Computed values

## PbRuTeO6 (P312), (0001)-plane biaxial strain: -2%
LAK results
largest on-site spin moment: 1.480 μB

## HfV2O4 (I4_1/amd)
rVV10 results
largest on-site spin moment: 2.083 μB

## VMoSe3Te (P3m1)
revTPSS results
largest on-site spin moment: 0.938 μB

## ScSbNi2O6 (R3), (11-20)-plane biaxial strain: -1%
HSE results
remark: not the ground state
largest on-site spin moment: 1.739 μB
E_strain: 2.214 meV per atom
mean biaxial stress (tension positive): -3.314 GPa
experiment: unstrained ScSbNi2O6 (R3): ordered moment = 1.72 μB (for Ni, 4 K, neutron powder diffraction)